| Formula | Space group | Case | Method | Result | experiment |
|---|---|---|---|---|---|
| rhombohedral HfSi₄C₅ | #160 | - | PET-OMat-S (machine-learned potential) | volume 12 Å³/atom | - |
| monoclinic Au₂PbS₃ | #9 | - | PBE | mean distance from the Pb site to its 4 nearest neighbours 2.590 Å | - |
| tetragonal SnSiC₂ | #115 | -1% (100) biaxial strain | MS2 | computed band gap 1.2 eV | - |
| trigonal MgCdZnO₃ | #156 | - | r2SCAN | hole mass (harmonic mean over directions) 0.770 m_e | - |
| trigonal HfMoCN | #156 | biaxially strained by +3% in the (0001) plane, cell otherwise fixed | TPSS | density of states within about 0.2 eV of the Fermi level 0.455 states/eV per atom; mean Fermi velocity 3.702 10⁵ m/s | - |
| rhombohedral antimony trisulfide (Sb₂S₃) | #166 | biaxially strained by +2.4% in the (0001) plane, cell otherwise fixed | PBE+D3(BJ) | mean distance to the nearest neighbour 2.730 Å; shortest distance from Sb to its first shell of neighbours 2.688 Å; longest distance from Sb to its first shell of neighbours 2.897 Å | - |
| MgCdSn2O6 | R3 | - | PBE | elastic constant C13 73.38 GPa; elastic constant C33 178.7 GPa; elastic constant C44 43.10 GPa; Poisson's ratio (Hill average) 0.313; longitudinal speed of sound in a polycrystal 5.781 km/s; transverse speed of sound in a polycrystal 3.018 km/s | - |
| cubic Eu₂MgMoO₆ | #225 | - | PBE+U | largest spin moment on one atom 6.710 μB | - |
| monoclinic MgCd₂Ca₂HgO₆ | #8 | - | PBEsol | mean distance from the Ca site to its 4 nearest neighbours 2.258 Å | - |
| hexagonal boron nitride (BN) | #194 | +3.6% (0001) biaxial strain | non-SCC DFTB+LJ (tight binding) | mean electron mass 0.69 m_e | - |
| C54 titanium digermanide | - | - | PBE | density 6.618 g/cm³; mean distance to the nearest neighbour 2.641 Å; lattice constant a 5.070 Å; lattice constant b 8.661 Å; lattice constant c 8.829 Å; shortest distance from Ti to another atom 2.641 Å | density 6.69 g/cm³ (TiSi2 type, X-ray), a = 8.611, b = 5.031, c = 8.789 Å (powder XRD, on the paper's own axes) |
| HfO2 | Pca21 | +2.4% biaxial strain in the (010) plane, other dimensions held | PBEsol | mean electron mass 1.72 m_e | - |